{"formula": "hexagonal Be2SiC2", "sg": "No. 186", "xc": "r²SCANh", "calculated smallest direct band-gap energy Eg,dir [eV]": 4.91, "crystallographic density Dx [g cm⁻³]": 2.79, "formation energy with respect to competing phases [meV per atom]": 124}
{"formula": "orthorhombic MgAl2S4", "sg": "No. 33", "xc": "r²SCAN", "calculated smallest direct band-gap energy Eg,dir [eV]": 4.10, "expt.": "MgAl2S4 (Pnma): optical gap 4.33 eV (at 13 K, by optical absorption, on a single crystal)"}
{"formula": "K2Fe2Si2O7(O2)", "sg": "P-1", "xc": "HSE", "calculated smallest direct band-gap energy Eg,dir [eV]": 4.01}
{"formula": "monoclinic YAl3N4", "sg": "No. 8", "xc": "HSE", "calculated smallest direct band-gap energy Eg,dir [eV]": 4.28, "calculated Eg^SOC [eV]": 3.70}
{"formula": "tetragonal LiOH", "sg": "No. 129", "xc": "SCAN", "calculated smallest direct band-gap energy Eg,dir [eV]": 4.79}
{"formula": "orthorhombic Y2CuHfO6", "sg": "No. 60", "xc": "r²SCAN", "calculated smallest direct band-gap energy Eg,dir [eV]": 1.24}
{"formula": "tetragonal ZnMn4O5", "sg": "No. 82", "xc": "r²SCAN+U", "calculated smallest direct band-gap energy Eg,dir [eV]": 0.97}
{"formula": "orthorhombic Ca5P3", "sg": "No. 62", "xc": "HSE", "calculated smallest direct band-gap energy Eg,dir [eV]": 0.35}
{"formula": "CaRuO5", "sg": "P-1", "xc": "r²SCAN", "calculated smallest direct band-gap energy Eg,dir [eV]": 0.80}
{"formula": "orthorhombic YbBeCl4", "sg": "No. 52", "xc": "HSE", "calculated smallest direct band-gap energy Eg,dir [eV]": 4.20, "crystallographic density Dx [g cm⁻³]": 3.98, "formation energy with respect to competing phases [meV per atom]": 22}
{"formula": "rhombohedral La2CuGaO6", "sg": "No. 155", "xc": "r²SCAN+U", "calculated smallest direct band-gap energy Eg,dir [eV]": 1.17}
{"formula": "trigonal Ca2CuSe3", "sg": "No. 164", "xc": "r²SCAN", "calculated smallest direct band-gap energy Eg,dir [eV]": 1.05}
{"formula": "CuScF6", "sg": "Cm", "xc": "r²SCAN+U", "calculated smallest direct band-gap energy Eg,dir [eV]": 2.12}
{"formula": "monoclinic AlGe3N5", "sg": "No. 8", "xc": "r²SCAN", "calculated smallest direct band-gap energy Eg,dir [eV]": 2.19}
{"formula": "SrLa2Fe2O7", "sg": "I4mm", "xc": "r²SCAN+U", "calculated smallest direct band-gap energy Eg,dir [eV]": 2.72}
{"formula": "monoclinic FePS3", "sg": "No. 12", "xc": "HSE", "calculated smallest direct band-gap energy Eg,dir [eV]": 2.76}
{"formula": "triclinic Y2MoO5", "sg": "No. 2", "xc": "r²SCAN", "calculated smallest direct band-gap energy Eg,dir [eV]": 1.31}
{"formula": "orthorhombic CuSiO3", "sg": "No. 51", "xc": "HSE", "calculated smallest direct band-gap energy Eg,dir [eV]": 4.78, "expt.": "CuSiO3 (dehydrated dioptase, R-3): band gap 3.52 eV (powder, 300 K, UV-VIS reflectance)"}
{"formula": "hexagonal Zn2Ni2O3(O2)", "sg": "No. 194", "xc": "r²SCAN+U", "calculated smallest direct band-gap energy Eg,dir [eV]": 1.73}
{"formula": "brownmillerite-type Sr2Fe2O5", "sg": "No. 46", "xc": "r²SCAN+U", "calculated smallest direct band-gap energy Eg,dir [eV]": 2.31, "expt.": "Sr2Fe2O5 (Ima2): band gap 2.0 eV (film, optical transmission edge)"}
{"formula": "orthorhombic CuAlS2", "sg": "No. 33", "xc": "HSE", "calculated smallest direct band-gap energy Eg,dir [eV]": 3.30, "crystallographic density Dx [g cm⁻³]": 3.43, "expt.": "CuAlS2 (chalcopyrite, I-42d): band gap 3.5 eV (298 K), density 3.47 g/cm³"}
{"formula": "triclinic Tl2W2O7", "sg": "No. 2", "xc": "HSE", "calculated smallest direct band-gap energy Eg,dir [eV]": 4.43, "calculated Eg^SOC [eV]": 4.32}
{"formula": "monoclinic Ce2CoSe4", "sg": "No. 7", "xc": "HSE", "calculated smallest direct band-gap energy Eg,dir [eV]": 2.03}
{"formula": "tetragonal SrSnSe2", "sg": "No. 123", "xc": "HSE", "calculated smallest direct band-gap energy Eg,dir [eV]": 0.28}
{"formula": "Li2CoO2", "sg": "P-3m1", "xc": "HSE", "calculated smallest direct band-gap energy Eg,dir [eV]": 4.51, "crystallographic density Dx [g cm⁻³]": 4.10, "formation energy with respect to competing phases [meV per atom]": 18}
{"formula": "MoPNSe3", "sg": "P-1", "xc": "r²SCAN+rVV10", "calculated smallest direct band-gap energy Eg,dir [eV]": 1.34}
{"formula": "Sr3Nb2O8", "sg": "C2/m", "case": "no spin", "xc": "r²SCANh", "calculated smallest direct band-gap energy Eg,dir [eV]": 5.85, "crystallographic density Dx [g cm⁻³]": 4.70}
{"formula": "orthorhombic CsIBr2", "sg": "No. 62", "xc": "HSE", "calculated smallest direct band-gap energy Eg,dir [eV]": 3.17}
{"formula": "monoclinic LiLa3HfTiO9", "sg": "No. 14", "xc": "HSE", "calculated smallest direct band-gap energy Eg,dir [eV]": 5.22, "calculated Eg^SOC [eV]": 5.21}
{"formula": "In3F5", "sg": "Pm", "xc": "HSE", "calculated smallest direct band-gap energy Eg,dir [eV]": 3.19}
{"formula": "monoclinic Th2HfO6", "sg": "No. 13", "xc": "HSE", "calculated smallest direct band-gap energy Eg,dir [eV]": 6.44}
{"formula": "triclinic Ba2Mn2O5", "sg": "No. 1", "xc": "r²SCAN", "calculated smallest direct band-gap energy Eg,dir [eV]": 0.77}